DFT results

Compound  Symmetry  System  Method  Remark  Result  observed
Cs2Rb8Cr11Te16 (cesium rubidium chromium telluride)  #8  temperature: 300  DFT (r2SCAN)  without scattering by spins  largest eigenvalue of κ_lat (r2SCAN, phonon BTE, T = 300 K) 0.35 W/(m K); r2SCAN-BTE orientationally averaged lattice thermal conductivity at 300 K in the isotopically pure limit 0.28 W/(m K); lattice thermal conductivity κ_a at 300 K from r2SCAN BTE calculations 0.35 W/(m K); phonon thermal conductivity along b at 300 K from r²SCAN Boltzmann transport calculations 0.17 W/(m K); κ_ph ∥ c (300 K, BTE, r2SCAN) 0.30 W/(m K)  -
Mg6HfV2O10 (magnesium hafnium vanadium oxide)  #11  temperature: 300  DFT (r2SCAN)  without scattering by spins  largest eigenvalue of κ_lat (r2SCAN, phonon BTE, T = 300 K) 15.44 W/(m K); r2SCAN-BTE orientationally averaged lattice thermal conductivity at 300 K in the isotopically pure limit 10.64 W/(m K); lattice thermal conductivity κ_a at 300 K from r2SCAN BTE calculations 10.90 W/(m K); phonon thermal conductivity along b at 300 K from r²SCAN Boltzmann transport calculations 15.44 W/(m K); κ_ph ∥ c (300 K, BTE, r2SCAN) 3.69 W/(m K)  -
Al2SeO6  #136  temperature: 300  DFT (r2SCAN)  -  largest eigenvalue of κ_lat (r2SCAN, phonon BTE, T = 300 K) 42.50 W/(m K); r2SCAN-BTE orientationally averaged lattice thermal conductivity at 300 K in the isotopically pure limit 39.01 W/(m K); 4ph scattering rate Γ_4ph normalised by the total rate for heat-carrying modes at 300 K (BTE with r2SCAN force constants) 1.9 %; κ-weighted median phonon MFP (r2SCAN, BTE, 300 K) 74.5 nm; lattice thermal conductivity κ_a at 300 K from r2SCAN BTE calculations 35.57 W/(m K); phonon thermal conductivity along b at 300 K from r²SCAN Boltzmann transport calculations 35.57 W/(m K)  -
chernovite (yttrium arsenate)  -  temperature: 300  DFT (r2SCAN)  -  largest eigenvalue of κ_lat (r2SCAN, phonon BTE, T = 300 K) 17.91 W/(m K); r2SCAN-BTE orientationally averaged lattice thermal conductivity at 300 K in the isotopically pure limit 13.40 W/(m K); 4ph scattering rate Γ_4ph normalised by the total rate for heat-carrying modes at 300 K (BTE with r2SCAN force constants) 5.7 %; κ-weighted median phonon MFP (r2SCAN, BTE, 300 K) 36.9 nm; lattice thermal conductivity κ_a at 300 K from r2SCAN BTE calculations 11.12 W/(m K); phonon thermal conductivity along b at 300 K from r²SCAN Boltzmann transport calculations 11.12 W/(m K)  -
Na2CaCrRe2B6P12  #8  temperature: 300  DFT (r2SCAN)  -  largest eigenvalue of κ_lat (r2SCAN, phonon BTE, T = 300 K) 23.47 W/(m K); r2SCAN-BTE orientationally averaged lattice thermal conductivity at 300 K in the isotopically pure limit 16.94 W/(m K); 4ph scattering rate Γ_4ph normalised by the total rate for heat-carrying modes at 300 K (BTE with r2SCAN force constants) 3.9 %; κ-weighted median phonon MFP (r2SCAN, BTE, 300 K) 86.1 nm; lattice thermal conductivity κ_a at 300 K from r2SCAN BTE calculations 23.47 W/(m K); phonon thermal conductivity along b at 300 K from r²SCAN Boltzmann transport calculations 21.91 W/(m K)  -
cubic potassium tantalate  -  temperature: 300  DFT (r2SCAN)  -  largest eigenvalue of κ_lat (r2SCAN, phonon BTE, T = 300 K) 9.56 W/(m K); r2SCAN-BTE orientationally averaged lattice thermal conductivity at 300 K in the isotopically pure limit 9.61 W/(m K); 4ph scattering rate Γ_4ph normalised by the total rate for heat-carrying modes at 300 K (BTE with r2SCAN force constants) 26.0 %; κ-weighted median phonon MFP (r2SCAN, BTE, 300 K) 5.7 nm; lattice thermal conductivity κ_a at 300 K from r2SCAN BTE calculations 9.56 W/(m K); phonon thermal conductivity along b at 300 K from r²SCAN Boltzmann transport calculations 9.56 W/(m K)  thermal conductivity = 13.1 W/(m K) (300 K)
NaTlGa2Te3 (sodium thallium gallium telluride)  #12  temperature: 300  r2SCAN+rVV10  -  largest eigenvalue of κ_lat (r2SCAN, phonon BTE, T = 300 K) 0.79 W/(m K); r2SCAN-BTE orientationally averaged lattice thermal conductivity at 300 K in the isotopically pure limit 0.65 W/(m K); 4ph scattering rate Γ_4ph normalised by the total rate for heat-carrying modes at 300 K (BTE with r2SCAN force constants) 17.5 %; κ-weighted median phonon MFP (r2SCAN, BTE, 300 K) 9.2 nm; lattice thermal conductivity κ_a at 300 K from r2SCAN BTE calculations 0.69 W/(m K); phonon thermal conductivity along b at 300 K from r²SCAN Boltzmann transport calculations 0.59 W/(m K)  -
Au3AsS3  P-3m1  -  r2SCAN+rVV10  -  largest eigenvalue of κ_lat (r2SCAN, phonon BTE, T = 300 K) 1.19 W/(m K)  -